Calculated properties

compound; space group; system; theory; remark; result; measured
trigonal AlBP2; P3m1, #156; -2% uniaxial strain along [11-20]; PBEsol on HSE06 bands with spin–orbit coupling; -; "directionally averaged electron mobility at 300 K 801.1 cm2/V·s; μe along the stress axis at 300 K 586.0 cm2/V·s; hole mobility μh at 300 K (averaged over directions) 460.7 cm2/V·s; hole mobility parallel to the applied stress at 300 K 939.0 cm2/V·s; average μh normal to the stress axis at 300 K 221.5 cm2/V·s"; -
tetragonal C3Si2Ti; I-4m2, #119; +0.75% uniaxial strain along [001]; PBEsol on HSE06 bands with spin–orbit coupling; -; "directionally averaged electron mobility at 300 K 66.65 cm2/V·s; μe along the stress axis at 300 K 10.52 cm2/V·s; average electron mobility perpendicular to the stress at 300 K 94.72 cm2/V·s"; -
TeO3; R-3c; -; PBEsol on HSE06 bands with spin–orbit coupling; -; "directionally averaged electron mobility at 300 K 101.8 cm2/V·s; in-plane (basal) electron mobility at 300 K 91.77 cm2/V·s; electron mobility μe in the c direction at 300 K 121.9 cm2/V·s; μe along the stress axis at 300 K 121.9 cm2/V·s; average electron mobility perpendicular to the stress at 300 K 91.77 cm2/V·s"; -
orthorhombic GeSi; Pmma, #51; at 1 GPa; PBEsol on HSE06 bands with spin–orbit coupling; doubtful; "directionally averaged electron mobility at 300 K 661.2 cm2/V·s; hole mobility μh at 300 K (averaged over directions) 2621 cm2/V·s"; -
rhombohedral CsScSeTe; R3m, #160; -; PBEsol on HSE06 bands with spin–orbit coupling; -; "directionally averaged electron mobility at 300 K 37.02 cm2/V·s; in-plane (basal) electron mobility at 300 K 40.67 cm2/V·s; electron mobility μe in the c direction at 300 K 29.71 cm2/V·s; hole mobility μh at 300 K (averaged over directions) 49.65 cm2/V·s; basal-plane μp at 300 K 70.14 cm2/V·s; c-axis hole mobility at 300 K 8.692 cm2/V·s"; -
rhombohedral dilithium cyanamide; R-3m, #166; -; PBEsol on HSE06 bands with spin–orbit coupling; -; "directionally averaged electron mobility at 300 K 74.91 cm2/V·s; in-plane (basal) electron mobility at 300 K 96.42 cm2/V·s; electron mobility μe in the c direction at 300 K 31.89 cm2/V·s"; -
Mg4SSe3; Pm-3m; -; PBEsol on HSE06 bands with spin–orbit coupling; -; "directionally averaged electron mobility at 300 K 120.8 cm2/V·s; μe along the stress axis at 300 K 120.8 cm2/V·s; average electron mobility perpendicular to the stress at 300 K 120.8 cm2/V·s"; -
orthorhombic MgO4Zn3; Cmmm, #65; -1.2% uniaxial strain along [100]; PBEsol on HSE06 bands with spin–orbit coupling; -; "directionally averaged electron mobility at 300 K 299.3 cm2/V·s; μe along the stress axis at 300 K 303.8 cm2/V·s; average electron mobility perpendicular to the stress at 300 K 297.1 cm2/V·s"; -
γ-InSe; R3m; -; PBEsol on HSE06 bands with spin–orbit coupling; -; "directionally averaged electron mobility at 300 K 1032 cm2/V·s; in-plane (basal) electron mobility at 300 K 864.3 cm2/V·s; electron mobility μe in the c direction at 300 K 1368 cm2/V·s; hole mobility μh at 300 K (averaged over directions) 126.1 cm2/V·s; basal-plane μp at 300 K 40.68 cm2/V·s; c-axis hole mobility at 300 K 296.8 cm2/V·s"; "electron mobility 1390 cm²/(V s) (3.2e+14 carriers per cm³, in the basal plane, 295 K, Hall mobility, Hall effect); InSe (phase not stated): hole mobility 5 cm²/(V s)"
monoclinic Se2Te; C2, #5; -2.25% biaxial strain in the (010) plane; PBEsol on HSE06 bands with spin–orbit coupling; -; "directionally averaged electron mobility at 300 K 64.86 cm2/V·s; mean μe in the strained plane at 300 K 41.27 cm2/V·s; 300 K electron mobility, perpendicular to the plane of strain 112.1 cm2/V·s; hole mobility μh at 300 K (averaged over directions) 130.4 cm2/V·s; average hole mobility in the strained plane at 300 K 186.3 cm2/V·s; hole mobility μ⊥ at 300 K (perpendicular to the strain plane) 18.50 cm2/V·s"; -
rhombohedral NaRhSSe; R3m, #160; -; PBEsol on HSE06 bands with spin–orbit coupling; -; "directionally averaged electron mobility at 300 K 211.9 cm2/V·s; in-plane (basal) electron mobility at 300 K 249.9 cm2/V·s; electron mobility μe in the c direction at 300 K 135.8 cm2/V·s"; -
3C-carborundum; -; +1.5% shear strain between [110] and [001]; PBEsol on HSE06 bands with spin–orbit coupling; -; "directionally averaged electron mobility at 300 K 2132 cm2/V·s; hole mobility μh at 300 K (averaged over directions) 292.5 cm2/V·s"; "unstrained SiC (3C, F-43m): hole mobility 40 cm²/(V s) (298 K); unstrained SiC (β, F-43m): electron mobility 0.1 m²/(V s), or 1000 cm²/(V s) (300 K, intrinsic)"
trigonal CaGeHIn; P3m1, #156; -; PBEsol on HSE06 bands with spin–orbit coupling; doubtful; "directionally averaged electron mobility at 300 K 170.2 cm2/V·s; in-plane (basal) electron mobility at 300 K 220.1 cm2/V·s; electron mobility μe in the c direction at 300 K 70.33 cm2/V·s; hole mobility μh at 300 K (averaged over directions) 273.1 cm2/V·s; basal-plane μp at 300 K 360.4 cm2/V·s; c-axis hole mobility at 300 K 98.43 cm2/V·s"; -
CdI2-type silicon(IV) sulfide; -; -; PBEsol on HSE06 bands with spin–orbit coupling; -; "directionally averaged electron mobility at 300 K 101.2 cm2/V·s; in-plane (basal) electron mobility at 300 K 145.5 cm2/V·s; electron mobility μe in the c direction at 300 K 12.51 cm2/V·s; μe along the stress axis at 300 K 145.5 cm2/V·s; average electron mobility perpendicular to the stress at 300 K 79.02 cm2/V·s; hole mobility μh at 300 K (averaged over directions) 50.51 cm2/V·s"; -
tetragonal AlBIn2N4; I-4, #82; +1% uniaxial strain along [110]; PBEsol on HSE06 bands with spin–orbit coupling; -; "directionally averaged electron mobility at 300 K 575.2 cm2/V·s; μe along the stress axis at 300 K 641.4 cm2/V·s; average electron mobility perpendicular to the stress at 300 K 542.2 cm2/V·s; hole mobility μh at 300 K (averaged over directions) 42.41 cm2/V·s; hole mobility parallel to the applied stress at 300 K 47.21 cm2/V·s; average μh normal to the stress axis at 300 K 40.01 cm2/V·s"; -
tetragonal BeCdSe2; P-4m2, #115; +1% biaxial strain in the (001) plane; PBEsol on HSE06 bands with spin–orbit coupling; -; "directionally averaged electron mobility at 300 K 475.6 cm2/V·s; mean μe in the strained plane at 300 K 483.7 cm2/V·s; 300 K electron mobility, perpendicular to the plane of strain 459.4 cm2/V·s; hole mobility μh at 300 K (averaged over directions) 103.5 cm2/V·s; average hole mobility in the strained plane at 300 K 114.8 cm2/V·s; hole mobility μ⊥ at 300 K (perpendicular to the strain plane) 80.97 cm2/V·s"; -
trigonal germanium(II) sulfide; P3m1, #156; +2% biaxial strain in the (0001) plane; PBEsol on HSE06 bands with spin–orbit coupling; -; "directionally averaged electron mobility at 300 K 92.67 cm2/V·s; mean μe in the strained plane at 300 K 101.7 cm2/V·s; 300 K electron mobility, perpendicular to the plane of strain 74.71 cm2/V·s"; -
trigonal CdKLiO2; P3m1, #156; -; PBEsol on HSE06 bands with spin–orbit coupling; -; "directionally averaged electron mobility at 300 K 92.53 cm2/V·s; in-plane (basal) electron mobility at 300 K 94.58 cm2/V·s; electron mobility μe in the c direction at 300 K 88.41 cm2/V·s"; -
cubic dicalcium stannide; Fm-3m, #225; -1% uniaxial strain along [001]; PBEsol on HSE06 bands with spin–orbit coupling; -; "directionally averaged electron mobility at 300 K 140.5 cm2/V·s; μe along the stress axis at 300 K 148.3 cm2/V·s; average electron mobility perpendicular to the stress at 300 K 136.6 cm2/V·s; hole mobility μh at 300 K (averaged over directions) 12.30 cm2/V·s; hole mobility parallel to the applied stress at 300 K 15.34 cm2/V·s; average μh normal to the stress axis at 300 K 10.78 cm2/V·s"; -
tetragonal InN4Sc2Y; P4mm, #99; -; PBEsol on HSE06 bands with spin–orbit coupling; -; "directionally averaged electron mobility at 300 K 215.5 cm2/V·s; in-plane (basal) electron mobility at 300 K 323.0 cm2/V·s; electron mobility μe in the c direction at 300 K 0.325 cm2/V·s; hole mobility μh at 300 K (averaged over directions) 119.4 cm2/V·s; basal-plane μp at 300 K 173.3 cm2/V·s; c-axis hole mobility at 300 K 11.57 cm2/V·s"; -
orthorhombic Ga3InN4; Amm2, #38; -; PBEsol on HSE06 bands with spin–orbit coupling; -; "directionally averaged electron mobility at 300 K 2361 cm2/V·s; mean μe in the strained plane at 300 K 2381 cm2/V·s; 300 K electron mobility, perpendicular to the plane of strain 2320 cm2/V·s; hole mobility μh at 300 K (averaged over directions) 130.6 cm2/V·s; average hole mobility in the strained plane at 300 K 157.7 cm2/V·s; hole mobility μ⊥ at 300 K (perpendicular to the strain plane) 76.45 cm2/V·s"; -
cubic Al2RuTi; F-43m, #216; -1.2% biaxial strain in the (001) plane; PBEsol on HSE06 bands with spin–orbit coupling; -; "directionally averaged electron mobility at 300 K 177.7 cm2/V·s; mean μe in the strained plane at 300 K 164.7 cm2/V·s; 300 K electron mobility, perpendicular to the plane of strain 203.9 cm2/V·s; hole mobility μh at 300 K (averaged over directions) 166.2 cm2/V·s; average hole mobility in the strained plane at 300 K 185.7 cm2/V·s; hole mobility μ⊥ at 300 K (perpendicular to the strain plane) 127.1 cm2/V·s"; -
w-BN; P63mc; +2.4% uniaxial strain along [11-20]; PBEsol on HSE06 bands with spin–orbit coupling; -; "directionally averaged electron mobility at 300 K 2190 cm2/V·s; μe along the stress axis at 300 K 1873 cm2/V·s; average electron mobility perpendicular to the stress at 300 K 2349 cm2/V·s; hole mobility μh at 300 K (averaged over directions) 720.8 cm2/V·s; hole mobility parallel to the applied stress at 300 K 492.3 cm2/V·s; average μh normal to the stress axis at 300 K 835.0 cm2/V·s"; "BN (cubic, F-43m): hole mobility 500 cm²/(V s) (5e+18 carriers per cm³, Hall mobility, p-type); BN (zincblende, F-43m): electron mobility 200 cm²/(V s) (n-type, highest achieved, donor density 6e16 cm-3)"
hexagonal MoS4W; P-6m2, #187; -; PBEsol on HSE06 bands with spin–orbit coupling; -; "directionally averaged electron mobility at 300 K 207.3 cm2/V·s; in-plane (basal) electron mobility at 300 K 309.2 cm2/V·s; electron mobility μe in the c direction at 300 K 3.473 cm2/V·s; mean μe in the strained plane at 300 K 309.2 cm2/V·s; 300 K electron mobility, perpendicular to the plane of strain 3.473 cm2/V·s; hole mobility μh at 300 K (averaged over directions) 602.9 cm2/V·s"; -